First-principles data

Cu2O (Pn-3m), +1.5% axial strain in the [001] direction by PBE+D3(BJ) (remark: without LO-TO splitting) => ω_max(Γ) 646 cm⁻¹ [experiment: unstrained Cu2O (cuprite, Pn-3m): highest zone-centre phonon 605 cm⁻¹ (single crystal, infrared reflectance with Kramers-Kronig transformation)]